Computed values

According to r2SCAN, rock-salt HfN (Fm-3m) (biaxially strained by +3% in the (001) plane) has a minimum optical phonon frequency ω_min at the Γ point (imaginary modes negative) of 408.9 cm-1.
According to PBEsol, BGaAs2 (P-4m2) has a mass density of 5.363 g/cm³, a ⟨dNN⟩ of 2.210 Å, a length of lattice vector a of 3.650 Å, a cell length c of 5.354 Å and a mean B-site bond distance (CN = 4) of 2.151 Å.
Measurements on ZrNCl (R-3m) at ambient pressure find a smallest direct gap of 3.4 eV (at an unstated temperature, by optical absorption). At the LDA level, ZrNCl (R-3m) (at 6 GPa) shows a calculated minimum direct energy gap of 2.127 eV.
At the PBEsol level, SrGaSiH (P3m1) shows an E_f of -0.5 eV/atom.
At the PBEsol level, AlB2-type VB2 (P6/mmm) (+0.75% uniaxial deformation along [11-20]) (remark: without LO-TO splitting) shows a highest Γ-point phonon frequency of 940 cm-1.
At the PBEsol level, Mg2FeF6 (Fm-3m) shows a calculated VBM–CBM gap of 0.0 eV.
Experimentally, ZnS (2H, P63mc) at ambient pressure has a band gap of 3.91 eV (2 K, gap at Gamma). According to HSE06@PBE, wurtzite ZnS (at a pressure of 7.5 GPa) has a calculated minimum direct energy gap of 3.884 eV.
At the PET-OMAD-S (machine-learned potential) level, ZnAlInSe4 (I-4) shows an E_f of -0.7 eV/atom.
According to PBE, ordered Ga0.5Al0.5N (R-3m) (cell parameters taken from InAlN2) has a calculated VBM–CBM gap of 0.8 eV.
In the lab, InP (F-43m) shows a hole mass of 0.56 m_e (300 K). At the PW91 level, zinc-blende InP (F-43m) shows a mh* (harmonic average over directions) of 0.091 m_e.
At the rev-vdW-DF2 level, zinc-blende ZnSe (-1.6% uniaxial deformation along [001]) shows a strain energy Es of 0.810 meV atom⁻¹ and a tension-positive uniaxial stress of -0.678 GPa.
At the PBEsol level, ZrVC2 (P4/mmm) shows a N(E) within ~0.2 eV of EF of 0.472 states/eV per atom, an avg. Fermi velocity vF of 4.040 10⁵ m/s, a Voigt–Reuss–Hill shear modulus of 180.9 GPa, an E_VRH of 439.9 GPa, an elastic tensor component C11 of 487.6 GPa and an elastic tensor component C12 of 169.2 GPa.
At the PBEsol level, LiIn2Ge (Fm-3m) shows an E_f of 0.0 eV/atom.
At the PBEsol level, cubic Li3Bi (Fm-3m) shows a calculated minimum direct energy gap of 1.116 eV.
According to r2SCAN, VAlN2 (P-4m2) has a N(E) within ~0.2 eV of EF of 0.270 states/eV per atom, an avg. Fermi velocity vF of 1.744 10⁵ m/s, a spin polarization near the Fermi level of 98.89 % and a largest atomic spin magnetic moment of 1.784 μB.
According to PBEsol, ZrTaCN (P4/mmm) has an elastic tensor component C13 of 105.6 GPa, an elastic tensor component C33 of 745.7 GPa, an elastic tensor component C44 of 164.0 GPa, a ħω_p (directional average) of 7.680 eV, an unscreened plasma energy in the basal plane of 7.493 eV and an ωp ∥ c of 8.041 eV.